Calculated properties

When GaP (constrained to the AlP lattice) is calculated with GW (G₀W₀@LDA), the calculated band gap is 2.31 eV. In the lab, unstrained GaP (cubic, F-43m) shows a band gap of 2.26 eV (300 K).

When CoPt2Al (P3m1) (at 10 GPa) is calculated with EAM (force field), the volume is 13.6 Å³/atom.

When Pb3Hf2TiO9 (P4/mmm) (at 8 GPa) is calculated with r2SCANh, the calculated smallest direct gap is 2.783 eV.

When tetragonal Fe6CoPt (P4/mmm, No. 123) (biaxial ε∥ = +3%, (001) plane) is calculated with DFT (PBEsol), the density of states within about 0.2 eV of the Fermi level is 0.620 states/eV per atom, the spin polarisation near the Fermi level is -45.52 %, the largest spin moment on one atom is 2.699 μB and the mean in-plane stress, positive in tension is 6.372 GPa.

We ran DFT (PBE) on Ir2ZnB2 (I4/mmm) and found that its volume is 11.4 Å³/atom. When Ir2ZnB2 (I4/mmm) is measured, the volume is 11.08 Å³/atom (diffraction).

When trigonal In5GaN6 (P3m1, No. 156) (-1% uniaxial strain parallel to [0001]) is calculated with DFT (PBE), the volume is 15.3 Å³/atom.

When Li2CaSi (P4/mmm) (P4/mmm order with 33% unlike pairs) is calculated with MACE-MPA-0 (machine-learned potential), the volume is 20.7 Å³/atom.

When hexagonal NbWS2Te2 (P-6m2, No. 187) is calculated with rev-vdW-DF2, the density of states within about 0.2 eV of the Fermi level is 0.697 states/eV per atom.

When orthorhombic Hf3SiO8 (Immm, No. 71) is calculated with revPBE, the electron effective mass is 0.72 m_e.

When monoclinic ordered Ge0.5Si2.5N4 (Pm, No. 6) (+1.5% biaxial strain parallel to (001), zero out-of-plane strain) is calculated with GFN1-xTB (tight binding), the hole mass (harmonic mean over directions) is 1.836 m_e, the energy relative to the unstrained cell is 6.746 meV/atom and the mean in-plane stress, positive in tension is 6.041 GPa.

When hexagonal ordered W0.75Mo0.25Se2 (P-6m2, No. 187) is calculated with rVV10, the bulk modulus is 51 GPa.

When M′-NdTaO4 (+2% biaxial strain parallel to (010), zero out-of-plane strain) is calculated with DFT (PBEsol) (remark: doubtful), the energy relative to the unstrained cell is 11.98 meV/atom.

We ran DFT (PBE) on InP (-0.5% uniaxial strain parallel to [110]) and found that its energy relative to the unstrained cell is 0.172 meV/atom and its uniaxial stress, positive in tension is -0.417 GPa.

We ran DFT (PBE) on rhombohedral NaLiTa2O6 (R32, No. 155) (+4.5% strain along the [1-100] axis, no transverse cell relaxation) and found that its energy relative to the unstrained cell is 16.54 meV/atom and its uniaxial stress, positive in tension is 9.157 GPa.

We ran HSE06@PBE on monoclinic ordered Al0.25In0.75N (Cm, No. 8) and found that its calculated smallest direct gap is 1.347 eV.

When gamma-CuBr (F-43m, No. 216) is calculated with PET-OMAD-S (machine-learned potential) (remark: without LO-TO splitting), the highest zone-center phonon is 142 cm-1. Experimentally, CuBr (F-43m) has a highest zone-centre phonon of 135 cm⁻¹ (77 K, inelastic neutron scattering).

When orthorhombic AlPb2NbO6 (Pmm2, No. 25) is calculated with SevenNet-0+D3(BJ) (machine-learned potential), the shear modulus (Hill average) is 67.13 GPa, the Young's modulus (Hill average) is 173.0 GPa, the Poisson's ratio (Hill average) is 0.288, the longitudinal speed of sound in a polycrystal is 5.204 km/s, the transverse speed of sound in a polycrystal is 2.838 km/s and the elastic Debye temperature is 405.4 K.

When BaTiO3 (Pm-3m) (on the lattice of SrTiO3) is calculated with hybrid DFT (HSE06), the calculated smallest direct gap is 3.316 eV. In the lab, unstrained BaTiO3 (Pm-3m) shows a band gap of 3.41 eV (thermal gap from high-temperature equilibrium conductivity (above 600 C), conductivity minimum vs PO2).

When SnC7 (P-43m) is calculated with DFT (PBE), the bulk modulus is 265 GPa.

We ran PET-OMat-S (machine-learned potential) on cubic Sr4As3 (I-43d, No. 220) and found that its shear modulus (Hill average) is 16.96 GPa, its Young's modulus (Hill average) is 43.62 GPa, its elastic constant C11 is 71.18 GPa, its elastic constant C12 is 15.43 GPa and its elastic constant C44 is 12.01 GPa.

When YSc3Al2N6 (C2) (-2% biaxial strain in the (001) plane) is calculated with DFT (PBE) (remark: doubtful), the electron effective mass is 0.30 m_e.

We ran DFT (PBE) on tetragonal PbTi2SnO6 (P4/mmm, No. 123) (remark: doubtful) and found that its electron effective mass is 0.64 m_e.

We ran DFT (r2SCAN) on monoclinic Pt2Ni2SiGe3 (Pm, No. 6) and found that its density of states within about 0.2 eV of the Fermi level is 0.338 states/eV per atom.

When tetragonal Pt6ZnSn (P4/mmm, No. 123) is calculated with PET-OMat-S (machine-learned potential), the elastic constant C44 is 72.42 GPa.

We ran DFT (PBEsol) on 2H-SiC (biaxial ε∥ = -1.2%, (10-10) plane) and found that its hole mass (harmonic mean over directions) is 0.754 m_e, its energy relative to the unstrained cell is 5.304 meV/atom and its mean in-plane stress, positive in tension is -6.894 GPa. As measured, unstrained SiC (α, P63mc) has a hole mass of 1 m_e (weighted average).

We ran HSE06@PBE on monoclinic BeHgZnTe3 (Cm, No. 8) and found that its calculated band gap is 1.71 eV.

We ran DFT (PBEsol) on pyrochlore Lu2Ti2O7 (biaxial ε∥ = -1%, (001) plane) and found that its energy relative to the unstrained cell is 3.158 meV/atom and its mean in-plane stress, positive in tension is -4.315 GPa.

When trigonal In2GaAlN4 (P3m1, No. 156) is calculated with DFT (PBEsol), the formation energy is -0.45 eV/atom.

When trigonal CoZn5O6 (P3m1, No. 156) (biaxial ε∥ = +1%, (0001) plane) is calculated with SevenNet-l3i5 (machine-learned potential), the energy relative to the unstrained cell is 1.423 meV/atom and the mean in-plane stress, positive in tension is 1.819 GPa.

We ran MACE-MPA-0 (machine-learned potential) on Ni4GeSi3 (Pm) (+0.75% uniaxial strain along [001]) and found that its volume is 12.5 Å³/atom.

We ran DFT (PBEsol) on Hf2WTiO8 (Pm) (-0.8% biaxial strain in the (001) plane) and found that its magnetic moment is 0.00 μB/atom.

When tetragonal GaBP2 (P-4m2, No. 115) is calculated with DFT (PBE), the density is 3.719 g/cm³, the mean distance to the nearest neighbour is 2.122 Å, the lattice constant a is 3.504 Å, the lattice constant c is 5.182 Å and the mean distance from the B site to its 4 nearest neighbours is 2.059 Å.